Calculated properties

Si2Th3 (space group P4/mbm, no. 127) was studied in BEEF-vdW, where its lattice constant a equals 7.855 Å and its c equals 4.163 Å. Experiment gives it a = 7.84, c = 4.152 Å (x-ray diffraction).
Cd4I3P2 (space group Pbca, no. 61) was studied in optB88-vdW, where its lattice constant a equals 12.736 Å, its b-axis length equals 13.049 Å and its c equals 12.826 Å. In experiments on Cd4I3P2 (Pbca), a = 12.654, b = 12.89, c = 12.725 Å (diffraction, on the paper's own axes).
dichromium nitride (Cr2N) (space group P-31m, no. 162) was studied in optB86b-vdW, where its lattice constant a equals 4.752 Å and its c equals 4.376 Å. In experiments on Cr2N (P-31m), a = 4.752, c = 4.429 Å.
A-type Pr2O3 (space group P-3m1) was studied in vdW-DF2, where its lattice constant a equals 3.958 Å and its c equals 6.298 Å. In the lab, Pr2O3 (P-3m1) shows a = 3.85, c = 6 Å (powder X-ray diffraction).
Ag2RbS4Sb (space group P3221, no. 154) was studied in LDA, where its lattice constant a equals 6.504 Å and its c equals 16.289 Å. Measurements on it find a = 6.63, c = 16.7 Å (crystal structure determination).
Within r2SCAN-L, zinc arsenide (Zn3As2) (space group P42/nmc, no. 137) is found to have a lattice constant a of 8.359 Å and a c of 11.783 Å. Measurements on it find a = 8.34 Å (tP40).
CaZn2 (space group Imma, no. 74) was studied in HSE06+D3, where its lattice constant a equals 4.531 Å, its b-axis length equals 7.204 Å and its c equals 7.404 Å. Experiment gives CaZn2 (Imma) a = 4.591, b = 7.337, c = 7.667 Å (on the paper's own axes).
Within revPBE+D3, rubidium chlorate (RbClO3) (space group R3m, no. 160) is found to have a lattice constant a of 6.187 Å and a c of 8.512 Å. Experimentally, it has a = 6.089, c = 8.174 Å.
Within rev-vdW-DF2, TlAsS2 (space group P21/c) is found to have a lattice constant a of 6.120 Å, a b-axis length of 11.420 Å, a c of 12.374 Å and a unit cell parameter beta of 104.71 deg.
Within optB88-vdW, MnGeO3 (space group Pbca) is found to have a lattice constant a of 5.494 Å, a b-axis length of 19.441 Å and a c of 9.277 Å. Experiment gives it a = 5.437, b = 19.245, c = 9.228 Å (diffraction, on the paper's own axes).
PbPd3 (space group Pm-3m, no. 221) was studied in BLYP, where its lattice constant a equals 4.212 Å. Measurements on PbPd3 (Pm-3m) find a = 4.01 Å (L1_2 (AuCu3 type)).
CoSn-type PbRh was studied in r2SCAN, where its lattice constant a equals 5.705 Å and its c equals 4.458 Å. In the lab, it shows a = 5.678, c = 4.428 Å (CoSn type, X-ray diffraction).
δ-yttrium sulfide was studied in revPBE+D3, where its lattice constant a equals 10.097 Å, its b-axis length equals 3.962 Å, its c equals 17.382 Å and its unit cell parameter beta equals 98.72 deg.
monoclinic sodium nickel oxide was studied in r2SCANh, where its lattice constant a equals 5.318 Å, its b-axis length equals 2.807 Å, its c equals 5.553 Å and its unit cell parameter beta equals 110.87 deg. Experiment gives NaNiO2 (C2/m) a = 5.321, b = 2.844, c = 5.582 Å (powder diffraction, on the paper's own axes).
Within HSE06+D3, Li2SO4·H2O (space group P21, no. 4) is found to have a lattice constant a of 5.394 Å, a b-axis length of 4.768 Å, a c of 8.059 Å and a unit cell parameter beta of 107.27 deg. As measured, it has a = 5.448, b = 4.834, c = 8.141 Å (single crystal, 90 K, single-crystal X-ray diffraction, on the paper's own axes).
Within SCAN, H2Mg7O16Si4 (space group C2, no. 5) is found to have a lattice constant a of 10.149 Å, a b-axis length of 11.556 Å, a c of 5.648 Å and a unit cell parameter beta of 126.38 deg.
Within vdW-DF3-opt2, rock-salt lithium bromide is found to have a lattice constant a of 5.431 Å. When LiBr (Fm-3m) is measured, a = 5.5 Å (rock-salt, powder X-ray diffraction).
Within PBE+D3, Au2HfAl (space group Fm-3m) is found to have a lattice constant a of 6.550 Å. In the lab, it shows a = 6.55 Å (Cu2AlMn type, from two-phase alloy of this nominal composition, X-ray powder diffraction).
Within revTPSS, bismuth thiophosphate (BiPS4) (space group Ibca, no. 73) is found to have a lattice constant a of 11.090 Å, a b-axis length of 10.752 Å and a c of 19.493 Å. In experiments on it, a = 10.601, b = 11.112, c = 19.661 Å (diffraction, on the paper's own axes).
Within optB88-vdW, C15 HoPt2 is found to have a lattice constant a of 7.666 Å. Measurements on it find a = 7.586 Å (diffraction).
chromium tetraphosphide (CrP4) (space group C2/c, no. 15) was studied in PBE+U, where its lattice constant a equals 5.229 Å, its b-axis length equals 11.016 Å, its c equals 6.120 Å and its unit cell parameter beta equals 112.27 deg. In the lab, it shows a = 5.192, b = 10.761, c = 5.77 Å (powder X-ray diffraction, on the paper's own axes).
szomolnokite (FeSO4·H2O) was studied in AM05, where its lattice constant a equals 6.810 Å, its b-axis length equals 7.866 Å, its c equals 7.615 Å and its unit cell parameter beta equals 115.03 deg. When it is measured, a = 7.04, b = 7.576, c = 7.745 Å (single crystal, 113 K, single-crystal XRD, on the paper's own axes).
Within HSEsol, α-MnAs (space group P63/mmc) is found to have a lattice constant a of 3.764 Å and a c of 5.860 Å. When it is measured, a = 3.724, c = 5.706 Å (α, NiAs type).
cubic uranium dioxide was studied in MS2, where its lattice constant a equals 5.420 Å. Measurements on UO2 (Fm-3m) find a = 5.47 Å (cubic).
cobalt(II) fluoride (CoF2) (space group P42/mnm, no. 136) was studied in revTPSS, where its lattice constant a equals 4.699 Å and its c equals 3.197 Å. When CoF2 (P42/mnm) is measured, a = 4.7, c = 3.19 Å (rutile).
body-centered cubic niobium was studied in rev-vdW-DF2, where its lattice constant a equals 3.291 Å. In experiments on Nb (Im-3m), a = 3.3 Å (body-centred cubic, 300 K, X-ray diffraction).
skutterudite rhodium triarsenide was studied in r2SCAN, where its lattice constant a equals 8.504 Å. In the lab, it shows a = 8.453 Å (CoAs3 type (D02)).
Within revTPSS, argutite (germanium dioxide) is found to have a lattice constant a of 4.439 Å and a c of 2.896 Å. In the lab, GeO2 (P42/mnm) shows a = 4.4, c = 2.9 Å (tetragonal).
Within PBE+U, orthorhombic perovskite sodium manganese trifluoride is found to have a lattice constant a of 5.848 Å, a b-axis length of 8.153 Å and a c of 5.632 Å. Experimentally, it has a = 5.747, b = 8.004, c = 5.548 Å (diffraction, on the paper's own axes).
Hf3Si2 (space group P4/mbm, no. 127) was studied in LAK, where its lattice constant a equals 7.043 Å and its c equals 3.708 Å. In experiments on it, a = 7 Å (U3Si2 type).
2H graphite (carbon) was studied in revTPSS (remark: it relaxed far from the starting structure), where its lattice constant a equals 2.464 Å and its c equals 30.137 Å. In experiments on it, a = 2.461, c = 6.707 Å (graphite α, hexagonal, 293 K).
rhombohedral perovskite lanthanum aluminate was studied in BEEF-vdW, where its lattice constant a equals 5.424 Å and its c equals 13.234 Å. In the lab, it shows a = 3.778 Å (perovskite, pseudocubic one-formula cell).